Calculated properties

ScHf2NiCu2Al3 (Amm2) | SOGGA | computed band gap 0.0 eV
AgP2BiSe6 (R-3, #148), 2D sheet, 1L | r2SCAN+D3(BJ) | computed band gap 1.9 eV; vs experiment: bulk AgP2BiSe6 (R-3): band gap 1.44 eV (single crystal, optical transmission)
MgPdF6 (10-10) surface (R-3, #148), 4.3-Å-thick slab | HISS | computed band gap 1.8 eV
CdZnSSe (Pm), (010) surface, 10.1 Å film | HSE06 hybrid DFT | computed band gap 2.8 eV; vs experiment: Cd0.5Zn0.5S0.5Se0.5 (wurtzite, P63mc): band gap 2.45 eV (film, 300 K, optical transmission)
MnCoSe2 (P-4m2), sheet, 4 layers | DFT-LDA (remark: doubtful) | computed band gap 0.0 eV
Ti2Se3 (P21/m), (010) surface, 5.3 Å film | GGA-PBEsol | computed band gap 0.0 eV
CsKS (100) surface (P4/nmm, #129), 12.6-Å-thick slab | r2SCAN+D3(BJ) | computed band gap 2.2 eV
Rh4Ni (Immm, #71) | HSE06 hybrid DFT | computed band gap 0.0 eV
SnN2 (001) surface (Pa-3, #205), 10.2-Å-thick slab | GGA-PBEsol (remark: doubtful: the gap is so narrow that the bands may be crossed or inverted) | computed band gap 0.1 eV
ordered Cd0.2Hg0.2Zn0.6Te (010) surface (Cm, #8), 6.6-Å-thick slab | PBEsol+D3(BJ) | computed band gap 1.5 eV
Na2Li2SnO4 (P-1, #2) | GGA-PBEsol (remark: doubtful: it relaxed to a cell whose proportions differ from the given one's by over 8%) | computed band gap 2.2 eV
ordered In0.2Al0.8P0.6Sb0.4 (11-20) surface (R3m, #160), 8.2-Å-thick slab | GGA-PBEsol | computed band gap 0.9 eV
Ti2NbWCo2 (I4/mmm, #139) | GGA-PBEsol | computed band gap 0.0 eV
rhombohedral antimony | r2SCAN+D4 | computed band gap 0.0 eV; vs experiment: Sb (amorphous): band gap 0.1 eV
SnGeSe3 (P-31m, #162) | HSE06 hybrid DFT | computed band gap 0.0 eV
plutonium dodecaboride (PuB12) (Fm-3m, #225) | OFR2 | computed band gap 0.0 eV